Compound; Symmetry; System; experiment; Method; Remark; Result
6H-SiC; P63mc; -1% biaxial strain in the (0001) plane; unstrained SiC (6H, P63mc): electron mass 0.61 m_e; GFN1-xTB (tight binding); -; average electron effective mass 0.61 m_e
TiSTe; -; sheet, +1% biaxial strain in its plane; -; GGA-PBE; without LO-TO splitting; highest-frequency Γ mode without LO–TO splitting 336 cm⁻¹
Ta2O5; I4/mmm; -; -; GGA-PBE; doubtful: it includes the strain energy of another functional's geometry; relative energy vs. the C2/m polymorph 111.6 meV atom⁻¹
Hf2C; R-3m; -; -; LDA; -; theoretical Eg 0.0 eV
t-Te; -; -1% isotropic strain within the (0001) plane; -; GGA-PBE; -; "energy relative to the unstrained structure 0.593 meV atom⁻¹; avg. in-plane stress (+ = tension) -0.251 GPa"
V2CN; P4/mmm; -; -; GFN1-xTB (tight binding); -; atomic volume 9 Å³ per atom
YAuS2O8; Amm2; -; -; LDA; -; "calculated density 4.862 g cm⁻³; average nearest-neighbour interatomic distance 1.578 Å; length of lattice vector a 6.284 Å; b 6.967 Å; lattice parameter c 7.457 Å; avg. NN distance at the Au site (2 neighbors) 2.037 Å"
Al4P2AsSb; Pmm2; pressurized to 6 GPa; -; HSE06@PBE; -; theoretical Eg 0.9 eV
Hf2La2O5Se2; I4/mmm; pressurized to 4 GPa; -; r²SCAN; -; atomic volume 18 Å³ per atom
SbAl; I41/amd; -; SbAl (F-43m): volume 28.86 Å³/atom (diffraction); GGA-PBEsol; -; atomic volume 22 Å³ per atom
Hf3SnO8; P-4m2; -; -; GGA-PBE; -; "calculated density 9.360 g cm⁻³; average nearest-neighbour interatomic distance 2.059 Å; length of lattice vector a 3.603 Å; lattice parameter c 10.69 Å; avg. NN distance at the Sn site (4 neighbors) 2.068 Å"
Al2IrMn; P4/mmm; -; -; GGA-PBEsol; -; "elastic stiffness constant C12 82.92 GPa; elastic stiffness constant C13 150.9 GPa; elastic stiffness constant C33 312.1 GPa; elastic stiffness constant C44 138.5 GPa; maximum local spin moment 1.619 μ_B; Poisson's ratio (Voigt–Reuss–Hill average) 0.269"
TiZrO4; Pmma; [010] axis strained uniaxially by -0.75%; -; PET-MAD-S 1.6+D3(BJ) (machine-learned potential); -; atomic volume 13 Å³ per atom
Al2LuLaO6; I-42m; [001] axis strained uniaxially by +3.6%; -; HSE06@PBE; -; theoretical Eg 5.3 eV
Al2RhIr; P4/mmm; +1% isotropic strain within the (001) plane; -; PET-OMat-S (machine-learned potential); without LO-TO splitting; highest-frequency Γ mode without LO–TO splitting 399 cm⁻¹
Ga3InTe2Se2; P3m1; -; -; PBE+D3(BJ); -; bulk elastic modulus 28 GPa
Mg5ZnO6; P2/m; -1.2% uniaxial strain along [001]; -; GGA-PBE; -; "distance from magnesium to the furthest atom in its first coordination sphere 2.133 Å; mean transverse normal strain 0.215 %"
Sr2PbNbO6; I4/m; -; -; GGA-PBE; -; atomic volume 15 Å³ per atom
MoW3S2Te6; Pm; pressurized to 4 GPa; -; PBE+D3(BJ); -; N(E) within ~0.4 eV of EF 0.320 states/eV per atom
BiSb; R3m; +4.5% uniaxial strain along [0001]; -; SCAN; -; atomic volume 33 Å³ per atom
ScCu2InO4; C2/m; -; -; GGA-PBEsol; doubtful; "d_min(Cu–first shell) 1.817 Å; distance from copper to the furthest atom in its first coordination sphere 1.824 Å"
Ni3N4; Fd-3m; -; -; GGA-PBEsol; -; atomic volume 9 Å³ per atom
NbRbF3; Pm-3m; pressurized to 8 GPa; -; GGA-PBE; -; N(E) within ~0.2 eV of EF 1.076 states/eV per atom
Sn4SSeTe6; Pm; in the Mo4SSeTe6 lattice; -; r²SCAN+rVV10; -; N(E) within ~0.4 eV of EF 0.503 states/eV per atom